Calculated properties

compound & space group & case & theory & remark & computed electronic band gap [eV] & observed \\
\hline
zirconia & P42/nmc, tetragonal & - & DD-r2SCANH & - & 6.2 & band gap 5.8 eV (tetragonal) \\
Ba1 Mg4 Si1 Sn2 & P4/mmm, tetragonal & on the lattice of BaMg4Ge2Si & HSE12 & - & 0.0 & - \\
Al1 Ga7 Se8 & P3m1, trigonal & - & GW (G₀W₀@HSE06) & - & 2.1 & - \\
ZnCd3SSe2Te & Cm & - & DD-r2SCANH & - & 1.7 & - \\
Na1 O6 Sb1 Ti2 & C2/m, monoclinic & - & DFT-r2SCAN & - & 2.0 & - \\
Pb9 Se1 Te2 & C2/m, monoclinic & - & AM05 & - & 0.0 & - \\
O2 S2 Sb4 Se1 Te1 & Cm, monoclinic & - & BEEF-vdW & - & 1.0 & - \\
Ca2 Mg1 Te3 & P-3m1, trigonal & - & DFT-HSE06 & - & 2.5 & - \\
MgZn3Te4 & R3m & - & WC & - & 1.2 & MgZn3Te4 (alloy, F-43m): band gap 2.4 eV (UV-vis-NIR transmittance) \\
hafnium molybdate & P-3m1, trigonal & -2.4% biaxial strain in the (0001) plane & DD-RSH-CAM & - & 6.5 & - \\
thortveitite-type indium germanate & - & - & DFT-HSE06 & - & 3.9 & band gap 4.43 eV \\
XeCl2 & I4/mmm & - & HSE06+D3 & doubtful: two programs disagree under rVV10 & 4.7 & - \\
La1 Ni1 Y2 & P4mm, tetragonal & - & DFT-PBEsol & - & 0.0 & - \\
Cu3 Sc1 & Fm-3m, cubic & on the lattice of ScZn3 & HISS & - & 0.0 & - \\
Al3 As1 In1 Sb3 & R3m, rhombohedral & - & DFT-HSE06 & - & 0.4 & - \\
Cu3 In1 & I4/mmm, tetragonal & on the lattice of Cu3Al & HSE12 & - & 0.0 & - \\
HfAgGa & Amm2 & - & MS-B86bl & - & 0.0 & - \\
As8 Ca5 & C2/m, monoclinic & - & DFT (LDA) & - & 0.3 & - \\
IrCo3Si4 & R3 & - & DFT-r2SCAN & - & 0.0 & - \\
InP & P42/mnm & - & DFT-HSE06 & - & 1.6 & InP (F-43m): band gap 1.35 eV (300 K) \\
lanthanum disulfide & C2/m, monoclinic & - & DFT-r2SCAN & - & 2.1 & - \\
Al3 Ga1 S1 Se1 Te2 & Cm, monoclinic & - & DFT (LDA) & - & 0.9 & - \\
Au2Ga & P63/mmc & - & DFT-HSE06 & - & 0.0 & - \\
Br2 Pt1 Te1 & P21/m, monoclinic & - & evGW@r2SCAN & - & 2.2 & - \\
Ru1 Ti1 V2 & F-43m, cubic & at 9 GPa & WC & - & 0.0 & - \\
Ge1 Sn7 & Cm, monoclinic & at 6 GPa & r2SCAN+SOC & - & 0.0 & - \\
Ag1 Ga1 & P-6m2, hexagonal & - & DFT-HSE06 & - & 0.0 & - \\
ScCo3B2 & P6/mmm & +3% uniaxial strain along [11-20] & r2SCAN+rVV10 & - & 0.0 & - \\
Bi2 Cd1 K2 Rb2 & R-3m, rhombohedral & - & DFT-HSE06 & - & 0.8 & - \\
NbGa & Cmcm & - & WC & - & 0.0 & - \\
Cd1 Mg1 P4 Si2 & I-4, tetragonal & -1.2% biaxial strain in the (001) plane & TASK & - & 2.4 & - \\
Cu3 Sn1 Sr2 & R-3m, rhombohedral & - & WC & - & 0.0 & - \\